First-principles data

With DFT-HSE06, we obtain for monoclinic As1 Ga1 In3 P1 Sb2 (space group No. 8) (-1.5% (001) biaxial strain, out-of-plane dimension fixed) a calculated minimum vertical band gap of 0.186 eV.
With DFT-HSE06, we obtain for InSiCN (space group P3m1) a calculated minimum vertical band gap of 2.724 eV and a reciprocal of the direction-averaged inverse hole effective mass of 0.558 m0.
With optB86b-vdW, we obtain for GaNbO4 (space group F-43m) a calculated minimum vertical band gap of 4.775 eV.
With DFT-HSE06, we obtain for hexagonal Lu1 N4 Sc3 (space group No. 187) a calculated minimum vertical band gap of 2.138 eV and a reciprocal of the direction-averaged inverse hole effective mass of 0.340 m0.
Calculations on CdHfN2 (space group R-3m) (+0.8% biaxial strain in the (0001) plane) with DFT-HSE06 yield a calculated minimum vertical band gap of 3.307 eV, an E(ε) − E(0) of 2.209 meV/atom and a ⟨σ_∥⟩ (tension positive) of 3.687 GPa.
With DFT-r2SCAN, we obtain for chalcopyrite ZnSnP2 (space group No. 122) (under uniaxial strain of -1.5% in the [110] direction) a calculated minimum vertical band gap of 1.191 eV. In experiments on unstrained ZnSnP2 (I-42d), the band gap is 1.45 eV (298 K).
With DFT-PBEsol, we obtain for Ba2Cu2STeSe (space group Cm) (-1% biaxial strain in the (001) plane) a calculated minimum vertical band gap of 0.831 eV.
With HISS, we obtain for monoclinic Cd1 I6 Sn2 (space group No. 12) (+1% strain along [100], no Poisson relaxation) a calculated minimum vertical band gap of 2.800 eV.
Calculations on orthorhombic Ag2 O3 (space group No. 43) (under uniaxial strain of -1.5% in the [001] direction) with DD-RSH-CAM+SOC yield a calculated minimum vertical band gap of 2.414 eV.
With DFT-HSE06, we obtain for tetragonal B2 N1 P1 (space group No. 122) ((001) plane strained biaxially by -1.2%) a calculated minimum vertical band gap of 3.577 eV.
With optB88-vdW, we obtain for trigonal Hf1 Se1 Te1 (space group No. 156) (+3% (0001) biaxial strain, out-of-plane dimension fixed) a calculated minimum vertical band gap of 0.919 eV.
With DFT-HSE06, we obtain for Al3GaN4 (space group P-4m2) a calculated minimum vertical band gap of 4.609 eV. In the lab, Al0.75Ga0.25N (alloy, wurtzite, P63mc) shows a band gap of 5.25 eV (film, 300 K, deep-UV photoluminescence).